Simulation summary

Crystal, Space group, Case, Method, Remark, Result, expt.
β-GaAlO3, -, -0.8% uniaxial strain along [100], CHGNet 0.3.0+D3(BJ) (machine-learned potential), -, "elastic strain energy 0.254 meV/atom; uniaxial stress (+ tensile, − compressive) -0.947 GPa", -
NbSe2, -, "two-dimensional structure, +1.5% uniaxial strain in its plane, at right angles to a shortest lattice vector, other dimensions held", r²SCAN, -, mean density of states in a window of roughly ±0.2 eV centred on EF 0.914 states/eV per atom, -
Ba2SrTi3O9, "P4mm, No. 99", -2.4% biaxial strain in the (001) plane, HSE06, -, calculated E_gap 3.3 eV, -
MnSb2Se4, C2/m, no spin, rVV10, -, a 12.75 Å; lattice parameter b 3.875 Å; lattice constant c 15.85 Å; ρ_calc 5.834 g/cc; average nearest-neighbor distance 2.570 Å, "MnSb2Se4 (C2/m): a = 13.076, b = 3.965, c = 15.236 Å (single crystal, single-crystal X-ray diffraction, on the paper's own axes)"
K2Te, Fm-3m, -, GGA-PBEsol, -, melting temperature Tm 871.6 K, melting point = 1193 K (differential thermal analysis)
rock-salt TiN, Fm-3m, +3.6% shear strain between [110] and [001], MEAM (force field), without LO-TO splitting, highest-frequency Γ mode without LO–TO splitting 480 cm-1, -
PbZrS3, "Pnma, No. 62", -, HSE06@PBE, -, calculated minimum direct energy gap 2.346 eV, -
GeSi3O8, "C2/m, No. 12", -, rigid-ion Morse (force field), without LO-TO splitting, highest-frequency Γ mode without LO–TO splitting 1021 cm-1, -
HfZr4AlN6, "Pm, No. 6", -, GGA-PBEsol, -, Al-site bond length averaged over the 6 nearest neighbours 2.121 Å, -
Be2Zn3S4Se, R3m, -, PBE0, -, calculated E_gap 4.7 eV, -
GePbC, P3m1, -, GGA-PBE, doubtful: it includes the strain energy of another functional's geometry, ΔHf 0.9 eV per atom, -
AgSbCl4, "P3m1, No. 156", -, LDA, -, ΔHf -0.7 eV per atom, -
CuAuO2, R-3m, at 2 GPa, GGA-PBE, -, a 3.026 Å; lattice constant c 18.25 Å; ρ_calc 10.07 g/cc; average nearest-neighbor distance 2.020 Å; d_min(O–first shell) 2.019 Å; longest O bond length in the first coordination shell 2.024 Å, -
LuYZrTa, "Pmm2, No. 25", -, r²SCAN, -, longest Zr bond length in the first coordination shell 3.581 Å, -
BaZrPb2Se7, "Imma, No. 74", -, GGA-PBEsol, -, cell volume per atom 30 Å³ per atom, -
Ga4TeSe2S, "R3m, No. 160", -1.2% biaxial strain in the (0001) plane, PBE+D3(BJ), -, strain perpendicular to the (0001) plane 0.814 %, -
ZrNbCN, "P4/mmm, No. 123", -1% uniaxial strain along [001], CHGNet 0.3.0 (machine-learned potential), -, "elastic strain energy 0.869 meV/atom; uniaxial stress (+ tensile, − compressive) -2.423 GPa", -
In3TeSeS, -, sheet, revPBE, doubtful: it includes the strain energy of another functional's geometry, ΔHf -0.5 eV per atom, -
Ga3AsP2, Imm2, -, GGA-PBE, -, cell volume per atom 22 Å³ per atom, -
Ta2O5, "Cm, No. 8", +2.25% shear strain between [001] and [010], HSE06@PBE, -, calculated E_gap 5.0 eV, unstrained Ta2O5 (phase not stated): band gap = 3.9 eV
Ge2Bi2Te5, "Cm, No. 8", -, r²SCAN, -, calculated minimum direct energy gap 0.440 eV, -
anti-CdI2-type Ti2O, -, -, GGA-PBE, -, lowest optical phonon frequency at Γ (imaginary shown as negative) 159.5 cm-1, -
Pb2TiMoO6, Fm-3m, -, optB88-vdW, -, cell volume per atom 13 Å³ per atom, -
HfZr3S8, "C222, No. 21", -, LDA, -, Hill shear modulus 37.87 GPa; VRH Young's modulus 94.34 GPa; ν (Hill average) 0.246; longitudinal acoustic velocity (polycrystalline average) 5.043 km/s; transverse wave speed cT in a polycrystalline solid 2.928 km/s; Debye temperature derived from elastic moduli 344.2 K, -